Simulation summary

r2SCAN meta-GGA gives C40 VSi2 an elastic constant (C11) of 403 GPa, an elastic constant (C12) of 57.3 GPa, an elastic constant (C13) of 78.2 GPa, an elastic constant (C33) of 466 GPa and an elastic constant (C44) of 146 GPa. When it is measured, the C11 is 357.8 GPa (experimental value quoted from Chu et al. 1996), the C12 is 50.6 GPa (experimental value quoted from Chu et al. 1996), the C13 is 68.1 GPa (experimental value quoted from Chu et al. 1996), the C33 is 422.3 GPa (experimental value quoted from Chu et al. 1996) and the C44 is 135.7 GPa (experimental value quoted from Chu et al. 1996). r2SCAN meta-GGA predicts that SrZn2(AsO4)2 [P21/c] has an elastic constant (C46) of -6.1 GPa. r2SCAN meta-GGA gives Y6IrAg5 [#65] an elastic constant (C11) of 121 GPa, an elastic constant (C12) of 56.0 GPa, an elastic constant (C13) of 62.5 GPa, an elastic constant (C22) of 120 GPa, an elastic constant (C23) of 63.5 GPa and an elastic constant (C33) of 108 GPa. r2SCAN meta-GGA gives Y6FeSi2S14 [#143] an elastic constant (C15) of 1.1 GPa. r2SCAN meta-GGA predicts that Ti5TaFe6 [#65] has an elastic constant (C44) of 84.0 GPa, an elastic constant (C55) of 83.8 GPa and an elastic constant (C66) of 94.8 GPa. r2SCAN meta-GGA predicts that Ca2ZrF8 [#121] has an elastic constant (C11) of 114 GPa, an elastic constant (C12) of 78.5 GPa, an elastic constant (C13) of 69.3 GPa, an elastic constant (C33) of 169 GPa, an elastic constant (C44) of 26.2 GPa and an elastic constant (C66) of 52.7 GPa. r2SCAN meta-GGA gives Ni2PdCu9 [#123] an elastic constant (C11) of 214 GPa, an elastic constant (C12) of 155 GPa, an elastic constant (C13) of 158 GPa, an elastic constant (C33) of 208 GPa, an elastic constant (C44) of 87.8 GPa and an elastic constant (C66) of 89.5 GPa. r2SCAN meta-GGA predicts that BaPdAl4 [#51] has an elastic constant (C44) of 32.3 GPa, an elastic constant (C55) of 30.1 GPa and an elastic constant (C66) of 62.0 GPa. r2SCAN meta-GGA predicts that Sr5Mg18Si13 [P-62m] has an elastic constant (C11) of 119 GPa, an elastic constant (C12) of 31.7 GPa, an elastic constant (C13) of 19.9 GPa, an elastic constant (C33) of 120 GPa and an elastic constant (C44) of 36.5 GPa. r2SCAN+rVV10 predicts that Hg2(H4TeO6)(H6TeO6)·2H2O [#2] has an elastic constant (C45) of -1.9 GPa, an elastic constant (C46) of -5.6 GPa and an elastic constant (C56) of -4.8 GPa. r2SCAN meta-GGA gives Y2Si [#12] an elastic constant (C46) of -6.7 GPa. r2SCAN meta-GGA predicts that PtSnSb [#10] has an elastic constant (C46) of 0.0 GPa.